Calculated properties

formula & space group & case & theory & remark & result & experiment \\
\hline
Sr2BiNbO6 & P4/mmm & - & r2SCAN+rVV10 & - & density of states within about 0.2 eV of the Fermi level 0.131 states/eV per atom & - \\
NbSSe & R3m & - & optB88-vdW & - & density of states within about 0.2 eV of the Fermi level 0.948 states/eV per atom; mean Fermi velocity 2.137 10⁵ m/s & - \\
TiSe2 & P-3m1 & on the lattice of SnSe2 & r2SCAN+rVV10 & doubtful & density of states within about 0.2 eV of the Fermi level 0.168 states/eV per atom & - \\
NbHfSe2Te2 & P2/m & - & DFT (PBE) & - & density of states within about 0.2 eV of the Fermi level 0.568 states/eV per atom & - \\
CaCuSnO4 & I4mm & - & DFT (PBE) & - & density of states within about 0.2 eV of the Fermi level 0.120 states/eV per atom & - \\
Ti3Pd3GeSi2 & P-62m & -1.2% biaxial strain in the (0001) plane & DFT (r2SCAN) & - & density of states within about 0.2 eV of the Fermi level 0.492 states/eV per atom; energy relative to the unstrained cell 3.723 meV/atom; mean in-plane stress, positive in tension -3.188 GPa & - \\
TiO & P6_3/mmc & - & DFT (r2SCAN) & - & density of states within about 0.2 eV of the Fermi level 0.123 states/eV per atom & - \\
TiNbCN & P3m1 & - & DFT (PBE) & - & density of states within about 0.2 eV of the Fermi level 0.573 states/eV per atom & - \\
IrAl3 & Pm-3m & - & DFT (PBE) & - & density of states within about 0.2 eV of the Fermi level 0.268 states/eV per atom & - \\
NbMoCN & P3m1 & - & DFT (PBE) & - & density of states within about 0.2 eV of the Fermi level 0.311 states/eV per atom; mean Fermi velocity 3.324 10⁵ m/s; Drude plasma energy (mean over directions) 3.393 eV; Drude plasma energy (in the basal plane) 3.533 eV; Drude plasma energy (along c) 3.094 eV; resistivity times mean free path, ρλ (mean over directions) 21.09 10⁻¹⁶ Ω m² & - \\
Pt2PdNiSi4 & Pm & -0.5% biaxial strain in the (010) plane & AM05 & - & density of states within about 0.2 eV of the Fermi level 0.257 states/eV per atom & - \\
Ta2VC3 & Immm & -2.4% biaxial strain in the (001) plane & DFT (LDA) & - & density of states within about 0.2 eV of the Fermi level 0.416 states/eV per atom & - \\
Ni2InSb & Pmn2_1 & +1.5% uniaxial strain along [010], other dimensions held & WC & - & density of states within about 0.2 eV of the Fermi level 0.408 states/eV per atom & - \\
CuZn & Pm-3m & on the lattice of AuZn & DFT (PBEsol) & - & density of states within about 0.2 eV of the Fermi level 0.280 states/eV per atom; mean Fermi velocity 13.13 10⁵ m/s; shear modulus (Hill average) 13.95 GPa; Young's modulus (Hill average) 37.00 GPa; elastic constant C11 37.20 GPa; elastic constant C12 34.45 GPa & unstrained CuZn (B2, Pm-3m): C11 = 129 GPa (single crystal, 298 K); unstrained CuZn (Pm-3m): shear modulus = 36.9 GPa (298 K, Hill average of single-crystal elastic constants, ultrasonic), C12 = 109.7 GPa (single crystal); unstrained CuZn (bcc): Young's modulus = 98.067 GPa (polycrystal) \\
Ti2W & Cmmm & - & DFT (PBEsol) & - & density of states within about 0.2 eV of the Fermi level 1.596 states/eV per atom & - \\
TiSiN & I41md & -0.8% biaxial strain in the (001) plane & DFT (PBE) & - & density of states within about 0.2 eV of the Fermi level 0.718 states/eV per atom; spin polarisation near the Fermi level 12.74 %; largest spin moment on one atom 0.264 μB; energy relative to the unstrained cell 1.232 meV/atom; mean in-plane stress, positive in tension -1.544 GPa & - \\
PtPb2 & I4/mcm & - & DFT (PBE) & - & density of states within about 0.2 eV of the Fermi level 0.539 states/eV per atom & - \\
IrPtNi2Si4 & Pm & -1% biaxial strain in the (100) plane & DFT (PBE) & - & density of states within about 0.2 eV of the Fermi level 0.271 states/eV per atom; energy relative to the unstrained cell 2.371 meV/atom; mean in-plane stress, positive in tension -2.704 GPa & - \\
VRuSi & P31m & - & r2SCAN+rVV10 & doubtful: the average over energy may be far from the value at the Fermi level itself, and can even change the other way & density of states within about 0.2 eV of the Fermi level 1.031 states/eV per atom & - \\
W4STe7 & - & sheet & PW91 & - & density of states within about 0.2 eV of the Fermi level 0.185 states/eV per atom & - \\
Hf2TiVN4 & P4mm & -1.2% uniaxial strain along [100] & DFT (r2SCAN) & - & density of states within about 0.2 eV of the Fermi level 0.488 states/eV per atom; energy relative to the unstrained cell 2.244 meV/atom; uniaxial stress, positive in tension -5.427 GPa & - \\
gamma-TiCu & P4/nmm & - & DFT (PBEsol) & - & density of states within about 0.2 eV of the Fermi level 0.595 states/eV per atom; mean Fermi velocity 3.790 10⁵ m/s; melting point 1173 K & melting point = 1258 K \\
FePt & P-6m2 & - & rVV10 & - & density of states within about 0.2 eV of the Fermi level 0.896 states/eV per atom; mean Fermi velocity 3.560 10⁵ m/s; spin polarisation near the Fermi level -56.89 %; largest spin moment on one atom 2.858 μB & FePt (CuAuI type, P4/mmm): ordered moment = 2.8 μB (for Fe, 300 K, atomically ordered) \\
rutile TeO2 & - & - & DFT (PBE) & doubtful & density of states within about 0.2 eV of the Fermi level 0.044 states/eV per atom & - \\